Simulation summary

compound; space group; case; functional; remark; result; measured
Sn₂KRbO₃; R-3m, no. 166; -; HSE06; -; magnetic moment 0.0 μB/atom; -
ThTl₂Te₃; C2/m, no. 12; -; r2SCAN+rVV10; -; formation energy -0.9 eV/atom; -
TaCa₂SbO₇; Imma, no. 74; -; r2SCAN; -; volume 13 Å³/atom; -
full-Heusler SnMnRh₂; -; -; r2SCAN; -; "magnetisation 0.96 T; size of the spin polarisation at Fermi level 64 %; lead of parallel spins over the best other order 60 meV per magnetic atom"; saturation moment per atom 0.775 μB (L21, spontaneous magnetisation at 4.2 or 5 K)
WTi₁₅Zn₁₆O₄₈; R3, no. 146; -; r2SCANh; the magnetic order is undecided; magnetic moment 0.0 μB/atom; -
monoclinic nickel diphosphide; -; -; r2SCAN+rVV10; -; theoretical band gap 0.4 eV; optical gap 0.73 eV (300 K, direct)
Sn₇Sr₈AsO₂₄; P1, no. 1; -; r2SCANh; -; volume 13 Å³/atom; -
PdZn₆O₈; Fm-3m, no. 225; -; HSE06; -; volume 10 Å³/atom; -
CNS₂F₅; P-1, no. 2; -; r2SCAN+rVV10; -; formation energy -1.1 eV/atom; -
MoNb₄Te₄; I4/m, no. 87; -; r2SCAN; -; volume 24 Å³/atom; -
RhScTe; P6₃mc, no. 186; -; HSE06; -; theoretical band gap 0.0 eV; -
BiLuO₄; P2/c, no. 13; (11-1) facet, on: anion; r2SCAN; -; adsorption energy of H on an anion -2.34 eV; -
Y4Ga2O9; P21/c; -; r2SCAN+rVV10; -; bulk modulus 137 GPa; -
Sr3Ca2As3; P63/mcm; -; r2SCANh; the magnetic order is undecided; magnetic moment 0.1 μB/atom; -
bismuth tetroxide (BiO₂); F-43m, no. 216; -; r2SCAN; -; volume 14 Å³/atom; BiO2 (P21/m): volume 23.80 Å³/atom (298 K, diffraction)
potassium cyanide (KCN); Pmmn, no. 59; -; r2SCAN; -; magnetic moment 0.0 μB/atom; -
Mg₂PI; Pna2₁, no. 33; (001) facet; r2SCAN; perhaps lowered by a distortion; surface energy 0.4 J/m2; -
NiAs-type vanadium phosphide; -; (20-21) facet; r2SCAN; -; surface energy 1.9 J/m2; -
Tc₂TiSi; Fm-3m, no. 225; (100) facet; r2SCAN; -; surface energy 2.3 J/m2; -
Rh₃YO₆; C2/m, no. 12; (001) facet; r2SCAN; -; surface energy 1.5 J/m2; -
NbSn₂LuO₆; R3, no. 146; -; r2SCAN; -; electronic permittivity by r2SCAN 4.62; -
Nb3Ni2Si; Fd-3m; -; r2SCAN; -; volume 14 Å³/atom; -
Nb6AuTe; Cmcm; -; r2SCAN; -; magnetic moment 0.0 μB/atom; -
Al₃Fe₂Si; Fd-3m, no. 227; -; r2SCAN; -; theoretical band gap 0.0 eV; -
In₇ZnPd₆Rh₂; Fd-3m, no. 227; (110) facet; r2SCAN+rVV10; -; surface energy 1.3 J/m2; -
HfBa₃O₅; P4/ncc, no. 130; -; r2SCAN; -; volume 20 Å³/atom; -
InLaN₂; Pnma, no. 62; Cu interstitial defect; r2SCAN; may include the filling of a band; binding energy of one added Cu atom -3.40 eV; -
Nd₂La₄O₉; P-3m1, no. 164; -; r2SCAN; 4f levels left out; theoretical band gap 4.2 eV; -
LaCoN2; P4/nmm; -; r2SCAN; -; "density 7.22 g/cm³; energy above competing phases 81 meV/atom; cohesive energy 5.28 eV/atom; states at Fermi level 0.19 per eV per atom"; -
TaI3Br; C2/m; (40-3) surface; r2SCAN; -; surface energy 0.0 J/m2; -
Zr5O2N5; C2/m; (20-3) surface; r2SCAN; -; surface energy 1.6 J/m2; -
AlGaFe₂B₂; Pmm2, no. 25; -; r2SCAN; -; volume 11 Å³/atom; -